Computed values

At the r2SCAN meta-GGA level, YInGe2O7 [C2] ((001) in-plane biaxial strain of +2%, no out-of-plane cell relaxation) shows a lowest zone-center optical phonon frequency (negative if imaginary) of 100.4 cm^-1, a mean electronic dielectric constant ε∞ of 3.468 and a direction-averaged n(0) of 1.862.

Experimentally, unstrained MgTa2O6 (P42/mnm) has a refractive index of 2.07 (in the basal plane, direct focusing in a polarizing microscope). At the DFT (PBEsol) level, MgTa2O6 [P42/mnm] (-3% biaxial strain in the (001) plane) shows a lowest zone-center optical phonon frequency (negative if imaginary) of 29.06 cm^-1, a mean electronic dielectric constant ε∞ of 5.181, a direction-averaged n(0) of 2.276 and a Δn (ne − no) of 0.121.

At the DFT (PBEsol) level, Sc2ZnAl3 [Pmm2] shows a lowest zone-center optical phonon frequency (negative if imaginary) of 97.56 cm^-1.

According to HSE06 hybrid DFT, LaNb2Ru3 [P4/mmm] (+1.6% equibiaxial strain in (100)) has a lowest zone-center optical phonon frequency (negative if imaginary) of 59.90 cm^-1.

In the lab, ZnS (phase not stated) shows an electronic permittivity of 5.13 (single crystal, square of refractive index extrapolated to long wavelength, prism refraction). In the lab, ZnS (wurtzite, P63mc) shows a size of the birefringence of 0.004 (single crystal, at 1400 nm). In the lab, ZnS (zincblende, F-43m) shows a refractive index of 2.3. At the DFT (PBEsol) level, ZnS (zinc monosulfide) [R3m] shows a lowest zone-center optical phonon frequency (negative if imaginary) of 56.00 cm^-1, a mean electronic dielectric constant ε∞ of 6.059, a direction-averaged n(0) of 2.462 and a Δn (ne − no) of 0.013.

According to HSE06 hybrid DFT, CoSi (cobalt monosilicide) [Pnma] (-1.2% equibiaxial strain in (001)) has a lowest zone-center optical phonon frequency (negative if imaginary) of 138.8 cm^-1.

According to HSE06 hybrid DFT, ScHfMo4 [F-43m] (under 5 GPa) has a lowest zone-center optical phonon frequency (negative if imaginary) of 148.8 cm^-1.

At the DFT (PBEsol) level, RuMoCN [Amm2] shows a lowest zone-center optical phonon frequency (negative if imaginary) of -56.74 cm^-1.

At the r2SCAN meta-GGA level, In3AlN4 [P-43m] shows a lowest zone-center optical phonon frequency (negative if imaginary) of 123.3 cm^-1, a lattice thermal conductivity (κxx + κyy + κzz)/3 at 300 K of 73.48 W m-1 K-1 and a lattice thermal conductivity (κxx + κyy + κzz)/3 at 300 K with one isotope per element of 74.51 W m-1 K-1.

At the Stillinger-Weber (force field) level, CdZn3Se2Te2 [R3m] shows a lowest zone-center optical phonon frequency (negative if imaginary) of 44.38 cm^-1.

At the HSE06 hybrid DFT level, Nb2Ru6B [Fm-3m] shows a lowest zone-center optical phonon frequency (negative if imaginary) of 115.8 cm^-1.

At the MACE-MPA-0 (machine-learned potential) level, BaBi2Al2O7 [R32] (+1.5% biaxial strain in the (0001) plane, other dimensions held) shows a lowest zone-center optical phonon frequency (negative if imaginary) of -36.43 cm^-1.

According to r2SCAN meta-GGA, BaCaBeSb2 [Cmc2_1] has a lowest zone-center optical phonon frequency (negative if imaginary) of 54.25 cm^-1.

According to DFT-LDA, BClBrI [P21/m] (at 2 GPa) has a lowest zone-center optical phonon frequency (negative if imaginary) of 38.05 cm^-1.

According to DFT (PBEsol), Ca2OsO6 [P-3] (on the lattice of Sr2OsO6) has a lowest zone-center optical phonon frequency (negative if imaginary) of 95.15 cm^-1.

According to DFT (PBEsol), Hf2NiSi2 [Immm] (keeping the Hf2PdSi2 lattice) has a lowest zone-center optical phonon frequency (negative if imaginary) of 112.0 cm^-1.

According to HSE06 hybrid DFT, ScTe (scandium monotelluride) [P6_3/mmc] (under 4.5 GPa) has a lowest zone-center optical phonon frequency (negative if imaginary) of 83.64 cm^-1.

At the DFT (PBEsol) level, Cs4BiAsSb4 [Fmm2] (keeping the Fr4BiAsSb4 lattice) shows a lowest zone-center optical phonon frequency (negative if imaginary) of 14.25 cm^-1.

According to r2SCAN meta-GGA, Ti3Ru [Immm] (on the lattice of Zr3Ru) has a lowest zone-center optical phonon frequency (negative if imaginary) of 66.38 cm^-1.

According to HSE06 hybrid DFT, Ca3MgCu2 [P4/mmm] has a lowest zone-center optical phonon frequency (negative if imaginary) of 66.94 cm^-1.

According to r2SCAN meta-GGA, MnSiO3 [R-3] (+1.6% biaxial strain in the (0001) plane) has a lowest zone-center optical phonon frequency (negative if imaginary) of 169.8 cm^-1.

At the DFT (PBEsol) level, V4GeSn3 [Amm2] shows a lowest zone-center optical phonon frequency (negative if imaginary) of -40.84 cm^-1.

According to r²SCAN+rVV10, ZrGeS3Te [P3m1] has a lowest zone-center optical phonon frequency (negative if imaginary) of 25.12 cm^-1.

According to r2SCAN meta-GGA, K2RbYI6 [R3] has a lowest zone-center optical phonon frequency (negative if imaginary) of 27.16 cm^-1, a mean electronic dielectric constant ε∞ of 2.922, a direction-averaged n(0) of 1.710 and a Δn (ne − no) of 0.004.

According to DFT (PBEsol), MgTaCo2 [P4/mmm] has a lowest zone-center optical phonon frequency (negative if imaginary) of 146.3 cm^-1.

At the HISS level, ordered Nb0.75Ta0.25Mo [P4/mmm] shows a lowest zone-center optical phonon frequency (negative if imaginary) of 46.35 cm^-1.

At the optPBE-vdW level, NiCu2 [I4/mmm] shows a lowest zone-center optical phonon frequency (negative if imaginary) of 147.5 cm^-1.

At the r2SCAN meta-GGA level, LiCu2BiS4 [I-42m] (-1.5% equibiaxial strain in (001)) shows a lowest zone-center optical phonon frequency (negative if imaginary) of 70.53 cm^-1.

According to HSE06 hybrid DFT, SrPdPt2O6 [Cmmm] has a lowest zone-center optical phonon frequency (negative if imaginary) of 115.2 cm^-1.

At the DFT (PBEsol) level, InGa3P3As [R3m] ((0001) in-plane biaxial strain of -1.5%, no out-of-plane cell relaxation) shows a lowest zone-center optical phonon frequency (negative if imaginary) of 39.57 cm^-1.

According to r2SCAN meta-GGA, TiNbMoZn [P4mm] has a lowest zone-center optical phonon frequency (negative if imaginary) of 136.3 cm^-1.

According to DFT (PBEsol), CsTiO6Br [P312] has a lowest zone-center optical phonon frequency (negative if imaginary) of 50.48 cm^-1.